Calculated properties

- thortveitite-type Mg2As2O7 (C2/m): PBEsol0 calculated Eg 6.05 eV
- 1T-SiTe₂, +3% [112̄0] uniaxial strain, lateral dimensions fixed: LDA D(E) averaged from about 0.2 eV below to about 0.2 eV above EF 0.503 states/eV per atom, average electron speed at the Fermi level 4.677 10⁵ m/s
- CuCdHgGaS₄ (I4̄, No. 82): r²SCAN formation energy from the elements -0.59 eV per atom
- CrB₃ (R3̄m, No. 166): LDA D(E) averaged from about 0.2 eV below to about 0.2 eV above EF 0.368 states/eV per atom
- Pd₅SnAs₂ (Immm, No. 71): HSE06 formation energy from the elements -0.54 eV per atom
- AgAlSnO₄ (I4̄, No. 82): r²SCAN calculated lowest direct bandgap 0.382 eV
- Cu₃SbS₄ (P4̄3m, No. 215): PBEsol volume per atom 19.0 Å3/atom [measured: Cu3SbS4 (I-42m): volume 19.49 Å³/atom (diffraction)]
- LuCu2As2 (P-3m1): HSE06 calculated Eg 0.00 eV
- Rh₃Pt₂Ni (P3m1, No. 156): HSE06 (remark: not the ground state; doubtful) volume per atom 14.2 Å3/atom
- CaC₂N₂S₂ (C2/c, No. 15): LDA (remark: doubtful) direction-averaged hole mass mh (harmonic mean) 1.226 m₀
- Ti₂PdNiGa₄ (Amm2, No. 38): WC (remark: doubtful: it includes the strain energy of another functional's geometry) formation energy from the elements -0.49 eV per atom
- AgZnNbO₄ (I4̄, No. 82): HSE06 calculated lowest direct bandgap 4.385 eV
- Mg₄S₂SeTe (I4̄2m, No. 121): PET-MAD-S 1.6 (machine-learned potential) GH 18.77 GPa, VRH-averaged elastic modulus E 49.89 GPa, elastic stiffness coefficient c11 63.98 GPa, elastic stiffness coefficient c12 41.48 GPa, elastic stiffness coefficient c13 41.48 GPa, elastic stiffness coefficient c33 61.69 GPa
- MoF₆ (P3̄1m, No. 162): vdW-DF2 volume per atom 14.6 Å3/atom [measured: MoF6 (Pnma): volume 14.84 Å³/atom (diffraction)]
- Zr₃Ti₃Ga₂ (P6̄m2, No. 187): MACE-MPA-0 (machine-learned potential) elastic stiffness coefficient c44 58.25 GPa, Poisson's ratio (Voigt–Reuss–Hill average) 0.402
- BaTa₂Se₂S₄ (Cm, No. 8), under 2 GPa: HSE06 calculated lowest direct bandgap 1.759 eV, direction-averaged hole mass mh (harmonic mean) 0.472 m₀